Computed values

Task: estimate the DFT-LDA result for MoSe3TaTe (space group P3m1, No. 156).
Answer: density of states N(E) averaged over approximately EF ± 0.2 eV 0.646 states/eV per atom

Q: What does revPBE give for Co3Cu2Pt3 (space group R3m, No. 160)?
A: The density of states N(E) averaged over approximately EF ± 0.2 eV is 0.765 states/eV per atom, the spin polarization around the Fermi energy is -50.93 % and the largest atomic spin magnetic moment is 1.968 μB.

Q: What does LAK give for HNi2 (space group R-3m, No. 166) (uniaxial [0001] strain of +1%)?
A: The density of states N(E) averaged over approximately EF ± 0.2 eV is 1.175 states/eV per atom, the Fermi velocity averaged over the Fermi surface is 2.371 10⁵ m/s, the spin polarization around the Fermi energy is -76.26 % and the largest atomic spin magnetic moment is 0.589 μB.

Q: What does DFT (PBE) give for Au5Ag (space group P2/m) (+2.4% biaxial strain in the (001) plane, other dimensions held)?
A: The density of states N(E) averaged over approximately EF ± 0.2 eV is 0.268 states/eV per atom and the mean in-plane normal stress in the tension-positive convention is 5.539 GPa.

Q: What does DFT (PBEsol) give for As2Co2Cs (space group I4/mmm, No. 139)?
A: The density of states N(E) averaged over approximately EF ± 0.2 eV is 0.419 states/eV per atom.

Q: What does LDA+SOC give for ordered Sn0.5Ge0.5 (space group Pmm2, No. 25) (uniaxial [010] strain of -3%)?
A: The density of states N(E) averaged over approximately EF ± 0.2 eV is 0.110 states/eV per atom.

Q: What does r2SCAN+rVV10 give for MgRuO3 (space group R-3)?
A: The density of states N(E) averaged over approximately EF ± 0.2 eV is 0.270 states/eV per atom, the spin polarization around the Fermi energy is -100 % and the largest atomic spin magnetic moment is 1.554 μB.

Task: estimate the DFT (PBE) result for La2O6RuSc (space group I4/m, No. 87) (cell parameters taken from La2RuAlO6).
Answer: density of states N(E) averaged over approximately EF ± 0.2 eV 0.384 states/eV per atom, spin polarization around the Fermi energy -93.12 % and largest atomic spin magnetic moment 0.795 μB

Task: estimate the PBE+D3(BJ) result for O6PbSnSr2 (space group P4/mmm, No. 123) (at 4 GPa) (remark: doubtful).
Answer: density of states N(E) averaged over approximately EF ± 0.2 eV 0.020 states/eV per atom

Q: What does DFT-LDA give for TiC (titanium carbide) (space group P6_3mc, No. 186) (remark: doubtful)?
A: The density of states N(E) averaged over approximately EF ± 0.2 eV is 0.127 states/eV per atom.

Task: estimate the DFT (PBE) result for diamond cubic tin.
Answer: density of states N(E) averaged over approximately EF ± 0.2 eV 0.084 states/eV per atom, isotropic shear modulus μ (Hill approximation) 20.53 GPa, Young's modulus (Voigt–Reuss–Hill average) 51.72 GPa, elastic modulus C11 55.14 GPa, elastic modulus C12 26.18 GPa and elastic modulus C44 25.95 GPa
As measured, Sn (Fd-3m) has a C11 of 70 GPa (inelastic neutron scattering data), a C12 of 29.3 GPa (semiconducting form) and a C44 of 36.2 GPa (inelastic neutron scattering). As measured, Sn (I41/amd) has a shear modulus of 20 GPa. As measured, Sn (β (tetragonal), I41/amd) has a Young's modulus of 44 GPa.

Task: estimate the r2SCAN+rVV10 result for SiC (space group P63/mmc).
Answer: density of states N(E) averaged over approximately EF ± 0.2 eV 0.095 states/eV per atom

Task: estimate the DFT (PBEsol) result for PdPtTa6 (space group P4/mmm, No. 123).
Answer: density of states N(E) averaged over approximately EF ± 0.2 eV 0.961 states/eV per atom

Q: What does DFT (PBE) give for MoS4Ta (space group P-6m2, No. 187) (+3% equibiaxial strain in (0001), other strain components zero)?
A: The density of states N(E) averaged over approximately EF ± 0.2 eV is 0.410 states/eV per atom.

Task: estimate the DFT (PBEsol) result for NaPdGa8 (space group C2/m) (remark: doubtful).
Answer: density of states N(E) averaged over approximately EF ± 0.2 eV 0.296 states/eV per atom

Task: estimate the r2SCAN+rVV10 result for Al3Ir (space group Pm-3m, No. 221).
Answer: density of states N(E) averaged over approximately EF ± 0.2 eV 0.249 states/eV per atom, Fermi velocity averaged over the Fermi surface 9.888 10⁵ m/s, isotropic shear modulus μ (Hill approximation) 76.03 GPa, Young's modulus (Voigt–Reuss–Hill average) 199.2 GPa, Poisson's ratio from the Hill-averaged bulk and shear moduli 0.310 and longitudinal wave speed cL in a polycrystal 5.865 km s⁻¹